Compound & Symmetry & Functional & Remark & Result & experiment \\
\hline
orthorhombic Cr$_{3}$Gd$_{2}$O$_{12}$ & No. 70 & HSE06 & - & computed least direct gap 3.40 eV & - \\
triclinic Bi$_{2}$Ba$_{7}$KSbTe$_{3}$ & No. 1 & HSE06 & - & computed least direct gap 1.63 eV; computed band gap with spin-orbit coupling 1.25 eV & - \\
Sr2IrTaO6 & I4/m & HSE06 & - & computed least direct gap 3.01 eV; computed band gap with spin-orbit coupling 2.88 eV & - \\
Sr2SnO4 & Pbam & HSE06 & - & computed least direct gap 4.21 eV & Sr2SnO4 (Cmce): optical gap = 4.6 eV (roughly, at an unstated temperature, by optical absorption) \\
orthorhombic Nb$_{3}$CsO$_{8}$ & No. 62 & HSE06 & - & computed least direct gap 4.14 eV; computed band gap with spin-orbit coupling 3.98 eV; density 4.40 g/cm³; energy above competing phases 23 meV/atom & - \\
rhombohedral Be$_{4}$ZnTe$_{5}$ & No. 160 & r2SCAN & - & computed least direct gap 2.95 eV & - \\
Al$_{2}$Ca$_{3}$Ge$_{3}$O$_{12}$ garnet & - & HSE06 & - & computed least direct gap 5.70 eV; computed band gap with spin-orbit coupling 5.70 eV; density 4.36 g/cm³; energy above competing phases -40 meV/atom & optical gap = 6.0 eV (garnet, approximate, absorption edge near 210 nm, diffuse reflectance), density = 4.37 g/cm³ (garnet, powder, buoyancy in n-octane) \\
orthorhombic Al$_{2}$CuCsTe$_{4}$ & No. 46 & HSE06 & - & computed least direct gap 2.57 eV & - \\
orthorhombic PdSrO$_{3}$ & No. 62 & HSE06 & - & computed least direct gap 1.27 eV; computed band gap with spin-orbit coupling 1.27 eV & - \\
rhombohedral Ti$_{6}$Mg$_{22}$O$_{27}$ & No. 166 & HSE06 & - & computed least direct gap 0.41 eV & - \\
tetragonal Bi$_{4}$Sr$_{9}$Ba$_{3}$I$_{6}$Br$_{6}$ & No. 123 & HSE06 & - & computed least direct gap 1.60 eV; computed band gap with spin-orbit coupling 1.23 eV; density 4.52 g/cm³; energy above competing phases 37 meV/atom & - \\
orthorhombic HfCs$_{2}$Se$_{3}$ & No. 63 & r2SCAN+rVV10 & - & computed least direct gap 1.89 eV & - \\
triclinic SnHf$_{7}$O$_{16}$ & No. 1 & HSE06 & - & computed least direct gap 4.99 eV; computed band gap with spin-orbit coupling 4.99 eV & - \\
CuGaGeSiP4 & I-4 & HSE06 & - & computed least direct gap 1.66 eV; computed band gap with spin-orbit coupling 1.47 eV & - \\
wurtzite MgS & No. 186 & HSE06 & - & computed least direct gap 4.57 eV & - \\
LiCuP2N4 & C2221 & HSE06 & - & computed least direct gap 4.57 eV & - \\
hexagonal Al$_{2}$Te$_{3}$O$_{9}$ & No. 176 & HSE06 & - & computed least direct gap 5.33 eV & - \\
tetragonal Ca$_{2}$LaMg$_{2}$Ge$_{2}$O$_{12}$As & No. 142 & PBE0 & - & computed least direct gap 5.77 eV; density 4.62 g/cm³; energy above competing phases 11 meV/atom & - \\
monoclinic AlIn$_{4}$N$_{5}$ & No. 8 & r2SCAN & - & computed least direct gap 0.44 eV & - \\
rhombohedral Ga$_{2}$Ca$_{3}$As$_{2}$S$_{2}$ & No. 166 & HSE06 & - & computed least direct gap 1.52 eV; computed band gap with spin-orbit coupling 1.38 eV & - \\
monoclinic SbO$_{5}$N & No. 14 & HSE06 & - & computed least direct gap 3.88 eV; computed band gap with spin-orbit coupling 3.88 eV & - \\
monoclinic Cs$_{2}$GaNH$_{2}$F$_{4}$ & No. 4 & HSE06 & - & computed least direct gap 4.95 eV; computed band gap with spin-orbit coupling 4.95 eV; density 3.99 g/cm³; energy above competing phases 74 meV/atom & - \\
rhombohedral Cu$_{2}$Pb$_{6}$S$_{7}$ & No. 148 & HSE06 & - & computed least direct gap 1.35 eV & - \\
rhombohedral Zn$_{4}$HgTe$_{5}$ & No. 160 & HSE06 & - & computed least direct gap 1.35 eV; computed band gap with spin-orbit coupling 1.03 eV & - \\
rhombohedral NiSiO$_{3}$ & No. 148 & HSE06 & - & computed least direct gap 5.37 eV & - \\
tetragonal GaNdCl$_{4}$ & No. 141 & HSE06 & 4f levels left out & computed least direct gap 4.07 eV & - \\
tetragonal BaHI & No. 129 & HSE06 & - & computed least direct gap 3.58 eV; computed band gap with spin-orbit coupling 3.46 eV & - \\
SrYMgTaO6 & Pc & HSE06 & - & computed least direct gap 6.09 eV; computed band gap with spin-orbit coupling 5.97 eV & - \\
triclinic Ba$_{2}$Sr$_{3}$O$_{9}$ & No. 1 & HSE06 & - & computed least direct gap 4.68 eV; computed band gap with spin-orbit coupling 4.67 eV & - \\
orthorhombic CuGeSiO$_{5}$ & No. 62 & r2SCAN+U+rVV10 & - & computed least direct gap 2.97 eV & - \\
triclinic P$_{2}$O$_{3}$ & No. 2 & HSE06+D3 & - & computed least direct gap 1.82 eV; density 2.72 g/cm³; energy above competing phases 53 meV/atom & P2O3 (P21/m): density = 2.135 g/cm³ (294 K, dilatometry) \\
orthorhombic NO$_{2}$SbF$_{6}$ & No. 65 & HSE06 & - & computed least direct gap 6.12 eV & - \\